Compound	Space group	System	Functional	Cell volume per atom [Å3/atom]	expt.
BiGaNi3Y	P-6m2, No. 187	-	PBEsol	16.7	-
Pd4Pt2Si3	Amm2, No. 38	-	PBEsol	14.1	-
ordered Hf0.5Ti0.5O2	Pmn2_1, No. 31	under 2 GPa pressure	PET-MAD-S 1.6 (machine-learned potential)	11.4	-
GeSi5N8	R-3m	-1.5% biaxial strain in the (0001) plane	GFN1-xTB (tight binding)	9.0	-
Mg5S3SeTe	Imm2, No. 44	-	LDA	25.0	-
Bi2O3	P-3m1, No. 164	-	SevenNet-0 (machine-learned potential)	15.7	Bi2O3 (P-421c): volume = 16.88 Å³/atom (diffraction)
ordered Sn0.75Si0.25C	P-43m, No. 215	chemically ordered, P-42m	PBE	14.7	-
Sr2ZrTiO6	I4/m	-	rigid-ion Morse (force field)	13.1	-
Sc2In	P63/mmc	-	PBEsol	22.2	-
Ge3N4	P31c, No. 159	(0001)-plane biaxial strain: -1.6%	PET-OMAD-S (machine-learned potential)	12.2	-
Cu4AlSi	P-6m2	-	PBE	12.8	-
In	P6/mmm, No. 191	-	PET-MAD-S 1.6 (machine-learned potential)	26.3	In (I4/mmm): volume = 25.49 Å³/atom (diffraction)
cubic perovskite I3RbSn	-	-	WC	47.4	I3RbSn (Pnma): volume = 41.84 Å³/atom (diffraction)
HIV	P6_3/mmc, No. 194	-	MACE-MPA-0 (machine-learned potential)	23.6	-
KLaO6Ti2	I-42m, No. 121	-	r²SCAN	11.9	-
Nb5Sb6Ta	Cm, No. 8	-	LDA	20.4	-